Calculated properties

DFT (r2SCAN) run on Cs2HfBrI5 (space group I4mm), Rb at the Cs position, 1 in 8 finished: calculated widest gap near the Fermi level = 2.507 eV, calculated gap between filled and empty levels = 2.507 eV
G0W0+BSE run on Pb2GeBr6 (space group P-31m) finished: refractive index at 589 nm with excitons = 2.434
r2SCAN+D3(BJ) run on VPtSe4 (space group C2/m), sheet, 2 layers finished: net magnetic moment = 0.17 μB per atom
rev-vdW-DF2 run on Rb3K2LiBi2 (space group R-3m) (remark: doubtful: the gap is so narrow that the bands may be crossed or inverted) finished: calculated band gap = 0.10 eV
hybrid DFT (HSE06) run on TiTa5C3 (space group R3), Zr at the Ta position (site 2 of 3), 1 in 20 finished: substitution energy = 0.60 eV
hybrid DFT (HSE06) run on Sr2PtAl (space group R3m), neutral Al vacancy, 28-atom cell, from the pure elements (remark: doubtful: it includes the strain energy of another functional's geometry) finished: formation energy = 1.05 eV
MS2 run on NiCl2 (space group P63mc), sheet, 3 layers finished: net magnetic moment = 0.67 μB per atom
DFT (LDA) run on Hf3In (space group P63/mmc) finished: calculated band gap = 0.00 eV
HSE12s run on Sr3Pd2Sn3 (space group C2/m), (0 1 0) surface plane, 7.0 Å film finished: work function = 3.58 eV
DFT (PBEsol) run on ZrV2O7 (space group Pa-3), Lu at the Zr position, 1 in 4 finished: substitution energy = 2.44 eV
MS-PBEl run on Ta3W2Mo2P7 (space group P3m1), neutral B in an interstitial position, 42-atom cell, from the pure elements (remark: doubtful: it includes the strain energy of another functional's geometry) finished: formation energy = 1.95 eV
HSE06+SOC run on CrGe2F6 (space group P-1), sheet, 1 layer finished: ionization potential = 5.45 eV
MACE-MPA-0 (machine-learned potential) run on V2MoRu3 (space group P4/mmm) finished: lowest optical phonon at the zone centre (negative if imaginary) = 70.80 cm⁻¹
hybrid DFT (HSE06) run on Zr5NbC5 (space group C2/m), (1 0 0) surface plane, 9.8 Å film finished: work function = 3.25 eV
HSE06+D3(BJ) run on H4AlInCl10 (space group P1) finished: calculated band gap = 4.93 eV
HSE12 run on CsCaSbCl6 (space group P312), (11-20) surface plane, 10.5 Å film finished: ionization potential = 7.50 eV
r2SCAN+rVV10 run on Mn3Re3Cd2Ge4 (space group Cmmm) finished: net magnetic moment = 0.86 μB per atom
HSE06+D3 run on Mo2SSe2Te (space group C2/m), sheet, 2 layers finished: cleavage energy = 0.36 J/m²
DFT (r2SCAN) run on C15 NbCr2 (space group Fd-3m), Sn at the Nb position, 1 in 8 finished: lattice constant a = 6.914 Å, mean distance from the doped site to its 16 nearest neighbours = 2.891 Å, change in volume per atom = -0.001 %
r2SCAN+rVV10 run on MnZnTi2O6 (space group R3), In at the Zn position, 1 in 4 finished: largest spin moment on one atom = 4.223 μB
PET-OMat-S (machine-learned potential) run on BaAlSnH (space group P3m1) finished: bulk modulus = 39 GPa
DFT (PBEsol) run on Ca3V2O8 (space group C2/m), Sn substituting for V, 1 in 8 finished: calculated widest gap near the Fermi level = 3.240 eV, calculated gap between filled and empty levels = 0.036 eV [experimental value: undoped Ca3V2O8 (R3c): band gap = 3.55 eV (powder, UV-vis diffuse reflectance)]
DFT (r2SCAN) run on Hf3Ti7Ga3Sb3 (space group P-62m), In substituting for Sb, 1 in 6 finished: density of states within about 0.4 eV of the Fermi level = 0.686 states/eV per atom
SOGGA run on In4P3As (space group P3m1), (11-20) surface plane, 4.2 Å film (remark: doubtful: it includes the strain energy of another functional's geometry) finished: surface energy = 0.51 J/m²
hybrid DFT (HSE06) run on Pd3Ag5 (space group Cmmm), neutral Pd-on-Ag antisite defect (site 3 of 3), 32-atom cell, Ag-rich (remark: doubtful: it includes the strain energy of another functional's geometry) finished: formation energy = 0.25 eV
r2SCAN+SOC run on MgGa3 (space group Pm-3m), (1 1 1) surface plane, 7.2 Å film (remark: doubtful: the k-mesh, or the interpolation on it, may be too coarse) finished: density of states within about 0.2 eV of the Fermi level = 0.478 states/eV per atom
WC run on 2H-CuAlO2 (space group P63/mmc), Rh at the Cu position, 25% Rh finished: calculated gap between filled and empty levels = 0.000 eV
DFT (PBEsol) run on Rh, (0001) film, about 13 Å thick, with Ru for the outermost Rh finished: density of states within about 0.2 eV of the Fermi level = 1.395 states/eV per atom
r2SCAN+rVV10 run on CaSn2Br6 (space group C2/m), sheet, 1 layer finished: electron affinity = 3.66 eV
hybrid DFT (HSE06) run on HfZr2Ag, (110) film, about 9 Å thick, with Sc for the outermost Zr finished: density of states within about 0.2 eV of the Fermi level = 0.629 states/eV per atom
rev-vdW-DF2 run on La2IrPt3Ga4 (space group C222), Zn at the Ga position (site 2 of 3), 1 in 12 (remark: doubtful: it includes the strain energy of another functional's geometry) finished: substitution energy = 0.43 eV
r2SCAN+SOC run on SrMg4Ga2 (space group Cmmm), (1 0 0) surface plane, 4.5 Å film (remark: doubtful) finished: density of states within about 0.2 eV of the Fermi level = 0.595 states/eV per atom